Computed values

Q: What does r²SCAN+D3(BJ) give for Hf3ZrS5Te3 (P3m1, trigonal)?
A: The DOS near E_F (about ±0.4 eV) is 0.222 states/eV per atom.

Q: What does r2SCAN give for CsRbZnH4 (Cmcm)?
A: The Hill shear modulus is 10.94 GPa, the aggregate Young's modulus Y (VRH) is 26.88 GPa, the Poisson's ratio from the Hill-averaged bulk and shear moduli is 0.228, the longitudinal sound speed in the polycrystalline material is 2.816 km s⁻¹ and the polycrystalline transverse sound velocity is 1.671 km s⁻¹.

Q: What does PBEsol+SOC give for Co2NiIn2 (R3m)?
A: The computed bandgap energy is 0.00 eV.

Q: What does PBEsol give for Ga6AlP3As4 (Imm2, orthorhombic)?
A: The average electron effective mass is 0.08 m0.

Task: estimate the r²SCAN+SOC result for indium(I) chloride (Fm-3m, cubic).
Answer: volume per atom 32.5 Å³ per atom
In the lab, InCl (P213) shows a volume of 29.56 Å³/atom (diffraction).

Task: estimate the PBEsol result for Ga3AlPAs3 (Pmm2, orthorhombic) (uniaxial strain ∥ [100]: +3%, transverse dimensions constant).
Answer: elastic strain energy 8.089 meV atom⁻¹ and uniaxial stress (tension positive) 3.946 GPa

Q: What does r2SCAN give for Co5Au (Cmmm, orthorhombic)?
A: The density is 11.35 g/cm3, the average nearest-neighbour interatomic distance is 2.484 angstrom, the a-axis length is 3.694 angstrom, the b lattice parameter is 10.52 angstrom, the c-axis length is 3.703 angstrom and the average distance from the Co site to its 12 nearest neighbors is 2.563 angstrom.

Task: estimate the HSEsol result for C8H8ClNO6 (P-1, triclinic) (P = 2 GPa).
Answer: computed smallest valence-to-conduction band gap at the same k-point 3.908 eV

Task: estimate the AM05 result for Cu4Al3 (R3, rhombohedral).
Answer: DOS near E_F (about ±0.2 eV) 0.269 states/eV per atom

Q: What does PBEsol give for RhCo6Pt (P4/mmm) (-3% biaxial strain in the (100) plane)?
A: The volume per atom is 11.3 Å³ per atom.

Task: estimate the LDA result for Cd2GeSiAs4 (I-42m, tetragonal) (at the lattice parameters of Cd2SnSiAs4).
Answer: DOS near E_F (about ±0.2 eV) 0.261 states/eV per atom

Q: What does PBEsol give for CuZnHgBSe4 (I-4, tetragonal)?
A: The volume per atom is 20.5 Å³ per atom.

Task: estimate the PBEsol result for Nb6W (R-3).
Answer: volume per atom 17.2 Å³ per atom

Q: What does optB88-vdW give for SiSb4S7 (P-3m1, trigonal)?
A: The computed bandgap energy is 0.30 eV.

Task: estimate the HSE06+D3 result for Al2NAs (Pmma, orthorhombic) (at the lattice parameters of Al2NP).
Answer: average nearest-neighbour interatomic distance 1.950 angstrom and average distance from the As site to its 5 nearest neighbors 2.430 angstrom

Task: estimate the PBEsol result for CdSn3S3Te (R3m, rhombohedral).
Answer: formation energy per atom -0.32 eV/atom

Task: estimate the PBEsol result for MgSn2ZnTe4 (Pmm2) (remark: doubtful: the gap is so narrow that the bands may be crossed or inverted).
Answer: computed bandgap energy 0.09 eV

Task: estimate the PBEsol+SOC result for RhNi3 (Pmmn, orthorhombic).
Answer: DOS near E_F (about ±0.2 eV) 1.437 states/eV per atom, maximum spin magnetic moment on a single atom 0.796 μB and magnitude of the largest atomic orbital magnetic moment 0.050 μB

Task: estimate the PET-OMat-S (machine-learned potential) result for CrGa2 (P6/mmm, hexagonal).
Answer: frequency of the lowest Γ-point optical mode (negative values denote imaginary frequencies) 59.27 1/cm

Q: What does PBEsol give for Ba2ZnAl (Imm2, orthorhombic)?
A: The frequency of the lowest Γ-point optical mode (negative values denote imaginary frequencies) is 50.19 1/cm.

Task: estimate the LC-ωPBE result for Cu2GaAlSe4 (Aem2, orthorhombic) ((001)-plane biaxial strain: +1.2%).
Answer: computed smallest valence-to-conduction band gap at the same k-point 5.522 eV

Task: estimate the MACE-MPA-0 (machine-learned potential) result for ScSiO (R-3m, rhombohedral).
Answer: Hill shear modulus 45.88 GPa, aggregate Young's modulus Y (VRH) 112.7 GPa, elastic constant C11 128.6 GPa, elastic constant C12 31.80 GPa, elastic constant C13 45.61 GPa and elastic constant C33 118.5 GPa

Q: What does r2SCAN give for PdSn3 (Pmmn, orthorhombic) ((001)-plane biaxial strain: +0.5%) (remark: doubtful: the k-mesh, or the interpolation on it, may be too coarse)?
A: The DOS near E_F (about ±0.2 eV) is 0.444 states/eV per atom.

Task: estimate the PET-MAD-S 1.6 (machine-learned potential) result for CsRbMgI4 (Cmcm, orthorhombic).
Answer: bulk modulus B 12 GPa